Calculated properties

Within AM05, Al2O4Sr in C2 is found to have an average volume per atom of 13.9 Å3/atom. When Al2O4Sr (P21) is measured, the volume is 13.71 Å³/atom (diffraction).
Within PBEsol, Al2F4V in I4/mmm (with the lattice vectors of VTl2F4) (remark: doubtful) is found to have an average nearest-neighbor distance ⟨dNN⟩ of 1.834 Å.